First-principles data

TiSn2S6 (space group P-31m, No. 162); DFT (LDA); cell volume per atom: 20.4 Å^3/atom
Ga3AlIn2Sb3As3 (space group P1, No. 1); SevenNet-l3i5 (machine-learned potential); cell volume per atom: 28.7 Å^3/atom
Nb3FeNi (space group Fmmm, No. 69); SevenNet-l3i5 (machine-learned potential); cell volume per atom: 15.6 Å^3/atom
V6Cr4MoIn (space group Immm); SevenNet-l3i5 (machine-learned potential); cell volume per atom: 13.8 Å^3/atom
KClF6 (space group R-3, No. 148); DFT-PBEsol; cell volume per atom: 14.4 Å^3/atom
TiMnCoSn (space group F-43m); DFT-HSE06; cell volume per atom: 13.5 Å^3/atom
Al3Sb2As (space group Cmcm, No. 63); DFT (LDA); cell volume per atom: 21.2 Å^3/atom
TlSe-type InTe; DFT-HSE06; cell volume per atom: 33.0 Å^3/atom; vs measured: InTe (Fm-3m): volume 29.22 Å³/atom (diffraction)
CsZn2BO3Cl2 (space group R32, No. 155); r2SCANh; cell volume per atom: 23.1 Å^3/atom
SrSnSe2 (space group Cm, No. 8); DFT-r2SCAN; cell volume per atom: 30.0 Å^3/atom
Sc8Pd4AgHgIn2 (space group P2/m, No. 10); SOGGA; cell volume per atom: 19.0 Å^3/atom
Ti6CoCu5 (space group Cmm2); MACE-MPA-0 (machine-learned potential); cell volume per atom: 14.3 Å^3/atom
MnCoFe4Pt2Pd2Ni2 (space group Pm); DFT-r2SCAN; cell volume per atom: 13.1 Å^3/atom
RbKPtTe2 (space group Imm2, No. 44); PET-OMat-S (machine-learned potential); cell volume per atom: 35.1 Å^3/atom
LiBSe2 (space group I-42d); rMS-RPBEl; cell volume per atom: 18.2 Å^3/atom
HfV2B6 (space group P6/mmm); DFT-r2SCAN; cell volume per atom: 8.5 Å^3/atom
ScRu4Sn3 (space group I4/mmm); PET-OMat-S (machine-learned potential); cell volume per atom: 16.7 Å^3/atom
Ca2Y2Au3 (space group R-3m); DFT (LDA); cell volume per atom: 24.0 Å^3/atom
Sn4SiGe3 (space group P3m1, No. 156); DFT-r2SCAN; cell volume per atom: 28.3 Å^3/atom
Mg4Se3O (space group Pm-3m, No. 221); LAK; cell volume per atom: 18.3 Å^3/atom
HfTiAg2 (space group Cmm2, No. 35); DFT-HSE06; cell volume per atom: 18.3 Å^3/atom
Sr4O2TeSe (space group Amm2, No. 38); DFT-HSE06; cell volume per atom: 27.1 Å^3/atom
Au2Rh2Ge2Se7S (space group Cm); DFT-HSE06; cell volume per atom: 21.0 Å^3/atom
Y3PtAl3Ge2 (space group P-62m, No. 189); DFT-PBEsol; cell volume per atom: 19.3 Å^3/atom
TiPt4Au4 (space group Cm, No. 8); EAM (force field); cell volume per atom: 16.1 Å^3/atom
HfNb3Pt4Ge4 (space group Pm, No. 6); MACE-MPA-0 (machine-learned potential); cell volume per atom: 16.2 Å^3/atom
GaF3 (space group R-3c, No. 167); DFT-PBEsol; cell volume per atom: 11.8 Å^3/atom; vs measured: volume 11.77 Å³/atom (293 K, diffraction)
Sr3SeS2 (space group P-3m1, No. 164); PET-OMAD-S (machine-learned potential); cell volume per atom: 27.6 Å^3/atom
CsGaBr4 (space group Pnma, No. 62); r2SCAN+D3(BJ)-ATM; cell volume per atom: 37.8 Å^3/atom
W4Mo4SeSTe14 (space group P1, No. 1); rev-vdW-DF2; cell volume per atom: 24.9 Å^3/atom
Ca2SnO4 (space group Pbam, No. 55); MACE-MPA-0 (machine-learned potential); cell volume per atom: 13.5 Å^3/atom; vs measured: volume 13.02 Å³/atom (diffraction)
Hf3Zn2 (space group P4/mmm, No. 123); DFT-PBEsol; cell volume per atom: 18.2 Å^3/atom